DFT results

crystal; symmetry; system; method; result; measured
InTi2N; P63/mmc, no. 194; Br atom occupying a N lattice site, 1 in 8; DFT-PBEsol; substitution energy 5.80 eV; -
Al2K2O3F2; C2/m, no. 12; -; DFT-HSE06; "unit-cell parameter a 11.29 Å; unit cell dimension b 8.197 Å; lattice parameter c 6.150 Å"; a = 11.217, b = 8.164, c = 6.123 Å (cell quoted from ICSD 421736, on the paper's own axes)
antifluorite rubidium(I) oxide; -; neutral interstitial H atom, 24-atom cell; MS1; maximum atom-resolved spin moment 0.041 μ_B; -
HfCoAl; P31m; neutral Hf-on-Co antisite (9-fold site), 27-atom cell; DFT-r2SCAN; "mean radial displacement of the defect's first coordination shell (positive outward) 0.162 Å; displacement d_max of the most displaced host atom 0.399 Å"; -